First-principles data

According to GW (G0W0 from r2SCAN), zinc-blende MgSe in F-43m has a theoretical least direct gap of 4.63 eV, a quasiparticle weight at valence top of 0.79, a quasiparticle weight at conduction bottom of 0.83, a theoretical band gap with spin-orbit coupling of 4.51 eV and a theoretical least direct gap with spin-orbit coupling of 4.51 eV. When it is measured, the band gap is 4.05 eV (zinc blende, 300 K).
According to HSE06, monoclinic Cs$_{2}$NaVF$_{6}$ in C2/m, #12 has a theoretical least direct gap of 3.66 eV.
At the HSE06 level, C9H10O4 in P21 shows a theoretical least direct gap of 4.76 eV and a theoretical band gap with spin-orbit coupling of 4.76 eV.
At the HSE06 level, Ba3SiAs4 in Pnma shows a theoretical least direct gap of 1.74 eV and a theoretical band gap with spin-orbit coupling of 1.60 eV.
According to HSE06, monoclinic Cs$_{3}$SnSb$_{3}$ in Cm, #8 has a theoretical least direct gap of 0.22 eV, a theoretical band gap with spin-orbit coupling of 0.16 eV and a theoretical least direct gap with spin-orbit coupling of 0.16 eV.
At the HSE06 level, orthorhombic K$_{2}$CuTaS$_{4}$ in Fddd, #70 shows a theoretical least direct gap of 3.51 eV, a theoretical band gap with spin-orbit coupling of 3.38 eV and a theoretical least direct gap with spin-orbit coupling of 3.49 eV.
At the HSE06 level, monoclinic Eu(OH)F in C2/m, #12 shows a theoretical least direct gap of 1.92 eV.
At the HSE06 level, orthorhombic KErMo$_{2}$O$_{8}$ in Pbcn, #60 (remark: 4f levels left out) shows a theoretical least direct gap of 4.98 eV.
According to r²SCAN, Na3BP2O8 in C2/c has a theoretical least direct gap of 6.04 eV.
According to r2SCAN+rVV10, Rb2NiPt2S4 in Fmmm has a theoretical least direct gap of 0.98 eV and a theoretical band gap with spin-orbit coupling of 0.93 eV.
At the r²SCAN level, orthorhombic Sm$_{2}$ThS$_{5}$ in Pnma, #62 (remark: 4f levels left out) shows a theoretical least direct gap of 1.80 eV, a theoretical band gap with spin-orbit coupling of 1.71 eV and a theoretical least direct gap with spin-orbit coupling of 1.71 eV.
At the r²SCAN level, hexagonal AuScO$_{2}$ in P6$_{3}$/mmc, #194 shows a theoretical least direct gap of 2.35 eV and a theoretical band gap with spin-orbit coupling of 2.11 eV.
According to HSE06, rhombohedral NaIn$_{2}$PuI$_{6}$ in R3, #146 has a theoretical least direct gap of 2.29 eV.
According to GW (G0W0 from r2SCAN), cubic double perovskite Sr$_{2}$NiWO$_{6}$ has a theoretical least direct gap of 3.67 eV, a theoretical band gap with spin-orbit coupling of 3.60 eV, a quasiparticle weight at valence top of 0.67 and a quasiparticle weight at conduction bottom of 0.77. In experiments on Sr2NiWO6 (I4/m), the band gap is 3.3 eV (powder, UV-vis diffuse reflectance) and the band gap is 3.17 eV (powder, diffuse reflectance).
At the HSE06 level, monoclinic CsAg$_{3}$Se$_{2}$ in C2/m, #12 shows a theoretical least direct gap of 0.97 eV and a theoretical band gap with spin-orbit coupling of 0.95 eV.
According to HSE06, monoclinic Na$_{2}$Sr$_{2}$MoO$_{6}$ in C2/m, #12 has a theoretical least direct gap of 4.02 eV and a theoretical band gap with spin-orbit coupling of 4.02 eV.
According to HSE06, Yb3B5O12 in Pmna has a theoretical least direct gap of 4.41 eV.
At the r2SCAN+U level, monoclinic RbUF$_{5}$ in P2$_{1}$/c, #14 shows a theoretical least direct gap of 1.86 eV and a theoretical band gap with spin-orbit coupling of 1.69 eV.
At the HSE06 level, cubic CsKTlBi in F$\bar{4}$3m, #216 shows a theoretical least direct gap of 1.12 eV and a theoretical band gap with spin-orbit coupling of 0.00 eV.
At the HSE06 level, rhombohedral ThPaO$_{4}$ in R$\bar{3}$m, #166 shows a theoretical least direct gap of 1.57 eV.
According to HSE06, trigonal KSrMoCl$_{6}$ in P$\bar{3}$1c, #163 has a theoretical least direct gap of 4.11 eV.
At the HSE06 level, monoclinic NaAgS$_{2}$O$_{3}$·H$_{2}$O in Pc, #7 shows a theoretical least direct gap of 3.29 eV and a theoretical band gap with spin-orbit coupling of 3.26 eV.
According to HSE06, monoclinic C$_{17}$H$_{15}$BrO in C2, #5 has a theoretical least direct gap of 4.82 eV and a theoretical band gap with spin-orbit coupling of 4.81 eV.
At the HSE06 level, Mg2Hg2OF6 in Fd-3m shows a theoretical least direct gap of 2.93 eV, a theoretical band gap with spin-orbit coupling of 2.67 eV and a theoretical least direct gap with spin-orbit coupling of 2.67 eV.